Compound; Space group; Case; Functional; Remark; Result; experiment
Ta6NbC7; R-3m, #166; under biaxial strain of +2% in the (0001) plane; PET-MAD-S 1.6 (machine-learned potential); -; "strain energy 9.858 meV per atom; average in-plane normal stress (+ tensile, − compressive) 7.258 GPa"; -
YGa2; P6/mmm, #191; [0001] axis strained uniaxially by -3%; r²SCAN; without LO-TO splitting; ω_max(Γ) 276 cm^-1; -
Li2MgSb; P63/mmc; -; PW91; -; wavenumber of the lowest-lying optical phonon at the Brillouin zone centre (negative if imaginary) -128.8 cm^-1; -
LiCrTiO4; Imma; +0.8% biaxial strain in the (010) plane; rigid-ion Morse (force field); -; "strain energy 1.187 meV per atom; average in-plane normal stress (+ tensile, − compressive) 2.216 GPa"; -
Nb4AlTe8; F-43m, #216; -; SevenNet-l3i5 (machine-learned potential); -; V/N 27.6 A^3/atom; -
K2AgGaCl6; Fm-3m, #225; under biaxial strain of -0.5% in the (111) plane; PBEsol; -; computed bandgap 0.61 eV; -
Ta3Ge2Si4; C2, #5; -; PET-OMat-S (machine-learned potential); -; V/N 15.3 A^3/atom; -
Ge3As4; P6_3/m, #176; -; PBE; doubtful: it includes the strain energy of another functional's geometry; enthalpy of formation 0.19 eV atom⁻¹; -
BaYAs; I4/mmm, #139; under biaxial strain of -2% in the (110) plane; PBE; -; "a 4.437 Å; lattice constant c 17.23 Å; crystallographic density D_x 5.900 g/cm^3; average nearest-neighbor distance ⟨d_NN⟩ 2.915 Å; minimum first-shell distance around As 2.828 Å; distance from arsenic to the furthest atom in its first coordination sphere 3.422 Å"; -
HfZrCl8; P2; -0.75% biaxial strain in the (001) plane; PBE+D3(BJ); -; "strain energy 0.549 meV per atom; average in-plane normal stress (+ tensile, − compressive) -0.275 GPa"; -
In3Ga2AlAsN5; P3m1, #156; at 2 GPa; PBEsol; -; "a 3.429 Å; lattice constant c 34.76 Å; crystallographic density D_x 6.153 g/cm^3; average nearest-neighbor distance ⟨d_NN⟩ 2.041 Å; minimum first-shell distance around Al 1.835 Å; distance from aluminum to the furthest atom in its first coordination sphere 2.043 Å"; -
Ti2TaNbW4; P2/m, #10; -; PET-OMat-S (machine-learned potential); -; "G_VRH 53.03 GPa; VRH Young's modulus 146.5 GPa"; -
Fe2SSe; P2_1/m, #11; [100] axis strained uniaxially by -1%; PBEsol; -; largest single-site spin moment (m_max) 2.649 μB; -
NaTaO3; Cmcm; -; HSE06@PBE; -; computed bandgap 5.68 eV; NaTaO3 (perovskite): band gap = 4.0 eV (approximate value)
LaCuO2; P3m1, #156; -; PBE; -; "a 4.082 Å; lattice constant c 4.712 Å; crystallographic density D_x 5.724 g/cm^3; average nearest-neighbor distance ⟨d_NN⟩ 2.250 Å"; -
Cd2SeS; P-4m2; -; PBEsol+D3(BJ); -; "G_VRH 15.49 GPa; VRH Young's modulus 42.90 GPa; elastic stiffness constant C11 89.09 GPa; elastic stiffness constant C12 41.30 GPa; elastic stiffness constant C13 56.52 GPa"; -
Pt3Co5Si8; Cm, #8; -; PBE; -; "crystallographic density D_x 8.747 g/cm^3; average nearest-neighbor distance ⟨d_NN⟩ 2.307 Å; a 11.92 Å; lattice constant b 6.674 Å; lattice constant c 5.271 Å; conventional unit-cell parameter β 90.55 deg"; -
Ge5C7; P3m1; -; MACE-MPA-0 (machine-learned potential); -; "elastic stiffness constant C11 193.7 GPa; elastic stiffness constant C12 147.4 GPa; elastic stiffness constant C13 33.66 GPa; elastic stiffness constant C33 124.1 GPa; elastic stiffness constant C44 -5.88 GPa"; -
PbSi3C4; P3m1, #156; -; PBEsol; -; computed lowest direct band-gap energy E_dir 1.209 eV; -
VGeSi; F222, #22; -; PBEsol; -; density of electronic states g(E) within roughly 0.2 eV on either side of the Fermi level 0.605 states/eV per atom; -
h-MgO; -; at 16 GPa; PBEsol; -; computed lowest direct band-gap energy E_dir 3.784 eV; MgO (rock salt, Fm-3m) at ambient pressure: band gap = 7.7 eV
rock-salt RbBr; -; -; r²SCAN; -; V/N 41.5 A^3/atom; volume = 40.65 Å³/atom (diffraction)
SnGeO4; Cmmm, #65; [100] axis strained uniaxially by +1.6%; rigid-ion Morse (force field); without LO-TO splitting; ω_max(Γ) 905 cm^-1; -
h-BN; -; uniaxial [11-20] strain of +2.4%, laterally clamped; LDA; -; "strain energy 13.04 meV per atom; uniaxial stress (+ tensile, − compressive) 21.06 GPa"; -
HfZr; P-6m2, #187; under biaxial strain of +3% in the (0001) plane; LDA; -; wavenumber of the lowest-lying optical phonon at the Brillouin zone centre (negative if imaginary) 81.96 cm^-1; -
WMoO6; P2_1/m, #11; uniaxial [001] strain of +3%, laterally clamped; PBE; doubtful; strain energy 7.427 meV per atom; -
Cd2PCl; -; 2D sheet, +0.8% in-plane uniaxial strain perpendicular to the shortest lattice vector; PBEsol; doubtful; work function 4.70 eV; -
C5Si7; P3m1, #156; at 4.5 GPa; GFN1-xTB (tight binding); -; computed bandgap 0.00 eV; -
monoclinic CuF2; -; -; r²SCAN; not the ground state; magnetization M 0.33 Bohr magnetons per atom; -
CdMnHf2O6; Pmc2_1, #26; -; PBE+U; -; magnetization M 0.00 Bohr magnetons per atom; -
Co2GeSi; P21; +5.4% shear strain between [010] and [100]; PBE; -; "strain energy 10.80 meV per atom; shear stress τ 5.469 GPa"; -
CoPd3Cu2Sn6; P-3m1, #164; constrained to the CoAu3Cu2Sn6 lattice; r²SCAN; -; density of electronic states g(E) within roughly 0.4 eV on either side of the Fermi level 0.518 states/eV per atom; -